Computed values

ilmenite-type LiNbO3 [R-3] was studied in mBEEF, where its calculated direct band gap equals 4.489 eV. Experimentally, LiNbO3 (R3c) has a smallest direct gap of 4.3 eV (single crystal, 298 K, direct transition).

the Sr-Cu-Sn compound SrCu<sub>4</sub>Sn [F-43m] was studied in HSE06, where its calculated direct band gap equals 1.257 eV.

ordered Al<sub>2</sub>Si<sub>0.5</sub>Ge<sub>0.5</sub>S<sub>5</sub> [P1] was studied in PBEsol, where its calculated direct band gap equals 2.076 eV.

Within MGGAC, β-krypton difluoride is found to have a calculated direct band gap of 4.302 eV.

Cs<sub>2</sub>InSb (cesium indium antimonide) [P2<sub>1</sub>/m] (-1% axial strain in the [010] direction) was studied in r²SCAN, where its calculated direct band gap equals 0.567 eV.

Within r2SCAN+D3(BJ), C<sub>4</sub>Cl<sub>3</sub>CoO<sub>4</sub>Si [R3] (+1.5% axial strain in the [11-20] direction) is found to have a calculated direct band gap of 4.160 eV.

Within HSE06, K2NiF4-type calcium orthogermanate ((100) biaxial strain, ε = +1.5%) is found to have a calculated direct band gap of 5.373 eV, a median of the energy distribution of optical transitions of 11.44 eV, an energy difference ΔE with respect to the unstrained lattice of 4.845 meV per atom and a mean in-plane stress σ<sub>∥</sub> (positive = tensile) of 4.611 GPa.

HfZrPt2AlBi [I-4, no. 82] was studied in HSE06, where its calculated direct band gap equals 1.225 eV.

Within B3LYP, β-gallium(II) selenide [P6<sub>3</sub>/mmc] is found to have a calculated direct band gap of 2.178 eV and a median of the energy distribution of optical transitions of 5.902 eV. Measurements on GaSe (P63/mmc) find a smallest direct gap of 1.97 eV (powder, diffuse reflectance).

Cd<sub>6</sub>S<sub>2</sub>Se<sub>3</sub>Te [Cm] ((001) biaxial strain, ε = -0.8%) was studied in PBE0-1/3, where its calculated direct band gap equals 2.431 eV.

CdPb<sub>4</sub>S<sub>3</sub>Se<sub>2</sub> [I4/mmm] was studied in r²SCAN, where its calculated direct band gap equals 0.873 eV.

4BS (Pb<sub>5</sub>SO<sub>8</sub>) ((001) biaxial strain, ε = -1%) was studied in HSEsol+SOC, where its calculated direct band gap equals 3.142 eV.

Within r2SCAN-L, LiB<sub>3</sub>S<sub>5</sub> [P1] is found to have a calculated direct band gap of 2.704 eV.

Within PBEsol+U, V<sub>4</sub>Co<sub>5</sub>Sb<sub>5</sub> (vanadium cobalt antimonide) [I-4] is found to have a calculated direct band gap of 1.101 eV.

ordered InAs<sub>0.2</sub>Sb<sub>0.8</sub> [I-4] was studied in HSE06, where its calculated direct band gap equals 0.263 eV.

Within LDA (VWN), HfZrTiS3Se3 [Cm, no. 8] (remark: doubtful: the gap is so narrow that the bands may be crossed or inverted) is found to have a calculated direct band gap of 0.226 eV.

Within LDA (VWN), SrCa<sub>2</sub>As<sub>2</sub> (strontium calcium arsenide) [P-3m1] is found to have a calculated direct band gap of 1.601 eV.

Within r²SCAN, In<sub>2</sub>AgCuS<sub>3</sub>Te [Cm] is found to have a calculated direct band gap of 0.211 eV.

Within vdW-DF-C09, GaRb<sub>6</sub>BAs<sub>4</sub> [C2] is found to have a calculated direct band gap of 1.241 eV.

Within r2SCANh, MgHg3Se2Te2 [Cmm2] is found to have a calculated direct band gap of 0.684 eV.

tin(IV) sulfide [P4<sub>2</sub>/nmc] was studied in B3PW91, where its calculated direct band gap equals 2.063 eV. When SnS2 (CdI2 type (C6), P-3m1) is measured, the smallest direct gap is 2.88 eV (direct transition, optical absorption).

Within DD-PBE0, ZnCN2 [P63/mmc] is found to have a calculated direct band gap of 3.508 eV.

Within HSE06, rubidium dibromoiodide [R-3m] is found to have a calculated direct band gap of 3.277 eV.

HfTeHI [R3m] (sheared by +2.25% between the [1-100] and [0001] axes) was studied in HSE06+D3, where its calculated direct band gap equals 2.663 eV, its directionally averaged hole effective mass (harmonic mean) equals 0.557 m_0, its energy difference ΔE with respect to the unstrained lattice equals 0.273 meV per atom and its shear stress τ equals 0.180 GPa.

gamma-glycine (C<sub>2</sub>H<sub>5</sub>NO<sub>2</sub>) (external pressure of 2 GPa) was studied in DD-r2SCANH, where its calculated direct band gap equals 9.408 eV. Experiment gives C2H5NO2 (P31) at ambient pressure an optical gap of 4.86 eV (UV-vis transmission).

BaSr<sub>2</sub>MgTe<sub>4</sub> (barium strontium magnesium telluride) [P2/m] was studied in HSE06, where its calculated direct band gap equals 2.143 eV and its directionally averaged hole effective mass (harmonic mean) equals 0.343 m_0.

Hf<sub>2</sub>La<sub>2</sub>O<sub>5</sub>Se<sub>2</sub> [I4/mmm] was studied in HSE06, where its calculated direct band gap equals 2.819 eV and its median of the energy distribution of optical transitions equals 7.586 eV.

SeO2 [P1] was studied in HSE06+D3(BJ), where its calculated direct band gap equals 4.798 eV.

Within rev-vdW-DF2, Al<sub>5</sub>H<sub>9</sub> (aluminum hydride) [I4mm] is found to have a calculated direct band gap of 2.465 eV.

BiPbAsSe<sub>5</sub> [P-1] was studied in LMBJ, where its calculated direct band gap equals 1.373 eV.

tin [Cmcm] ((001) biaxial strain, ε = +1.5%) was studied in r2SCAN+D3(BJ) (remark: doubtful: the k-points may have missed a band edge, or a crossing of bands), where its calculated direct band gap equals 0.237 eV. In experiments on unstrained Sn (α (gray tin), Fd-3m), the band gap is 0.0 eV (zero-gap).

lead thiosilicate [P2<sub>1</sub>/m] was studied in MS-B86bl, where its calculated direct band gap equals 2.017 eV.